{"formula": "Sc3CoGa3Ge2", "sg": "P-62m", "case": "-0.75% uniaxial strain along [1-100]", "xc": "HSE12s", "theoretical band gap Eg [eV]": 0.00}
{"formula": "K2Zr2O5", "sg": "C2/m", "case": "on the lattice of K2Ti2O5", "xc": "DFT-PBEsol", "theoretical band gap Eg [eV]": 3.99}
{"formula": "Co1 Cu1 Ti1", "sg": "I4mm", "case": "(001) biaxial strain, ε = +0.8%", "xc": "DFT-PBEsol", "theoretical band gap Eg [eV]": 0.00}
{"formula": "Cs2BaF4", "sg": "I4/mmm", "xc": "RS-DDH", "theoretical band gap Eg [eV]": 9.41}
{"formula": "YZnAl", "sg": "P63/mmc", "case": "-3.6% biaxial strain in the (0001) plane", "xc": "N12-SX", "theoretical band gap Eg [eV]": 0.00}
{"formula": "In5PAs4", "sg": "Imm2", "case": "+2.25% biaxial strain in the (100) plane", "xc": "PBEsol0", "remark": "doubtful: the k-mesh, or the interpolation on it, may be too coarse", "theoretical band gap Eg [eV]": 0.71}
{"formula": "Hf1 Pt2 S2 Se4", "sg": "Cm", "xc": "optB88-vdW", "theoretical band gap Eg [eV]": 0.66}
{"formula": "K4AuH3", "sg": "Fmmm", "xc": "DFT (r2SCAN)", "theoretical band gap Eg [eV]": 2.58}
{"formula": "Cu1 Li1 O4 Sr2", "sg": "P4/mmm", "xc": "hybrid DFT (HSE06)", "theoretical band gap Eg [eV]": 1.73}
{"formula": "Cu1 Te2 Y1", "sg": "C2/m", "experiment": "Cu1 Te2 Y1 (low-temperature trigonal, P-3m1): band gap 0.6 eV (ceramic)", "xc": "HSE12s", "theoretical band gap Eg [eV]": 1.27}
{"formula": "Au1 In3 Nd1", "sg": "I4mm", "xc": "mBEEF", "theoretical band gap Eg [eV]": 0.00}
{"formula": "Al2 La3 O9 Ti1", "sg": "P-3m1", "xc": "OFR2", "theoretical band gap Eg [eV]": 0.00}
{"formula": "soda ash (Na2CO3)", "sg": "P6_3/mmc", "case": "(0001) biaxial strain, ε = -1.5%", "xc": "hybrid DFT (HSE06)", "theoretical band gap Eg [eV]": 4.95}
{"formula": "Al1 Ga2 N3", "sg": "Cmc2_1", "experiment": "Al1 Ga2 N3 (alloy, P63mc): band gap 4.09 eV (film, photoluminescence peak)", "xc": "HSEsol", "theoretical band gap Eg [eV]": 4.00}
{"formula": "Cl6 In2 K1 Ti1", "sg": "R3", "xc": "HSE12s", "theoretical band gap Eg [eV]": 0.00}
{"formula": "C1 Hf1 N1 W1", "sg": "P3m1", "xc": "OFR2", "theoretical band gap Eg [eV]": 0.00}
{"formula": "Cl2 I1 K1 Li2", "sg": "I-42m", "xc": "AM05", "theoretical band gap Eg [eV]": 4.51}
{"formula": "C10H2Cl2O2S2", "sg": "P2_1/c", "case": "at p = 8 GPa", "xc": "r2SCAN+D4", "theoretical band gap Eg [eV]": 0.24}
{"formula": "C10H10Fe", "sg": "P21/c", "case": "at 2 GPa", "xc": "optB88-vdW", "theoretical band gap Eg [eV]": 2.60}
{"formula": "TaCu", "sg": "Cmme", "case": "on the lattice of TaAu", "xc": "WC", "theoretical band gap Eg [eV]": 0.00}
{"formula": "indium(II) sulfide (InS)", "sg": "Pm-3m", "experiment": "InS (orthorhombic, Pnnm): band gap 2.07 eV (4.2 K)", "xc": "hybrid DFT (HSE06)", "theoretical band gap Eg [eV]": 0.00}
{"formula": "cadmium nitride (Cd3N2)", "sg": "R-3c", "xc": "hybrid DFT (HSE06)", "theoretical band gap Eg [eV]": 0.00}
{"formula": "CaSn2Te3", "sg": "P-3m1", "case": "-1% biaxial strain in the (0001) plane", "xc": "hybrid DFT (HSE06)", "theoretical band gap Eg [eV]": 0.95}
{"formula": "Br2 Ge1 I1", "sg": "C2/m", "case": "at p = 2 GPa", "xc": "GLLB-SC", "theoretical band gap Eg [eV]": 3.32}
{"formula": "Al4 Ni5 Ru1", "sg": "P3m1", "xc": "AM05", "theoretical band gap Eg [eV]": 0.00}
{"formula": "Fe1 Ir1 La1 Si2", "sg": "F222", "case": "F222-ordered", "xc": "DFT-PBEsol", "theoretical band gap Eg [eV]": 0.00}
{"formula": "Cu2 Se3 Si1", "sg": "Cc", "xc": "DFT-PBEsol", "theoretical band gap Eg [eV]": 0.31}
{"formula": "Cs1 Li1 Na1 Ni1 O2", "sg": "I-4m2", "xc": "PBEsol+DMFT", "theoretical band gap Eg [eV]": 1.95}
{"formula": "Ba1 Cu1 Ge2 Zn1", "sg": "I-4m2", "xc": "HSE12", "theoretical band gap Eg [eV]": 0.00}
{"formula": "gallium orthotantalate (GaTaO4)", "sg": "Imm2", "experiment": "GaTaO4 (P2/c): band gap 4.61 eV (powder, diffuse reflectance)", "xc": "RS-DDH+SOC", "theoretical band gap Eg [eV]": 4.45}
{"formula": "Cs1 H5 O8 P2", "sg": "P-1", "case": "(100) biaxial strain, ε = +1.5%", "xc": "GW (G0W0@r2SCAN)", "theoretical band gap Eg [eV]": 8.89}
{"formula": "Al1 B1 In1 P3", "sg": "Imm2", "xc": "DSH", "theoretical band gap Eg [eV]": 1.25}